{"formula": "Ag1 As2 Cd1 La1", "sg": "P3m1", "xc": "r²SCAN+rVV10", "calculated least direct gap [eV]": 0.87}
{"formula": "La1 Na1 Nb4 O12", "sg": "I4/mmm", "xc": "r²SCAN+rVV10", "density [g/cm³]": 4.96, "energy above competing phases [meV/atom]": 42, "cohesive energy [eV/atom]": 6.74}
{"formula": "Cr1 O4 Ta1", "sg": "I4_1md", "case": "(100) surface", "xc": "r²SCAN", "ionization potential [eV]": 6.32}
{"formula": "ilmenite-type MgGeO3", "sg": "R-3", "xc": "HSE06", "calculated band gap [eV]": 5.63, "experiment": "MgGeO3 (Pbca): optical gap 5.68 eV (polycrystal, 295 K, diffuse reflectance)"}
{"formula": "stannite Ag2ZnGeS4", "case": "(001) surface", "xc": "r²SCAN+rVV10", "surface energy [J/m2]": 0.61}
{"formula": "F6 Li2 Pd1", "sg": "P4_2/mnm", "xc": "r²SCAN0", "magnetic moment [μB/atom]": 0.00}
{"formula": "scheelite-type YAsO4", "case": "temperature: 300, grain: 20, mass of: Y, mass: 175.0", "xc": "Boltzmann equation in r²SCAN, with Y's mass set to 175", "mean lattice thermal conductivity at 300 K by the Boltzmann equation in r2SCAN, with one element's mass changed [W/(m K)]": 8.86, "lattice thermal conductivity in its best direction at 300 K by the Boltzmann equation in r2SCAN, with one element's mass changed [W/(m K)]": 9.87, "lattice thermal conductivity in its worst direction at 300 K by the Boltzmann equation in r2SCAN, with one element's mass changed [W/(m K)]": 6.84, "ratio of the best direction's lattice thermal conductivity to the worst's at 300 K by the Boltzmann equation in r2SCAN, with one element's mass changed": 1.44, "mean lattice thermal conductivity with one isotope of each element at 300 K by the Boltzmann equation in r2SCAN, with one element's mass changed [W/(m K)]": 8.87, "mean width of the phonons, as a share of their frequency, at 300 K by the Boltzmann equation in r2SCAN, with one element's mass changed [%]": 1.08}
{"formula": "Cd2GeS4", "sg": "I-42m", "xc": "Boltzmann equation in r²SCAN", "share of the lattice thermal conductivity that is tunnelling between modes at 300 K by the Boltzmann equation in r2SCAN [%]": 1.56, "ratio of the best direction's lattice thermal conductivity to the worst's at 300 K by the Boltzmann equation in r2SCAN": 1.51, "lattice thermal conductivity in its worst direction at 300 K by the Boltzmann equation in r2SCAN [W/(m K)]": 3.61, "mean width of the phonons, as a share of their frequency, at 300 K by the Boltzmann equation in r2SCAN [%]": 1.98, "mean lattice thermal conductivity in r2SCAN at 300 K [W/(m K)]": 4.23}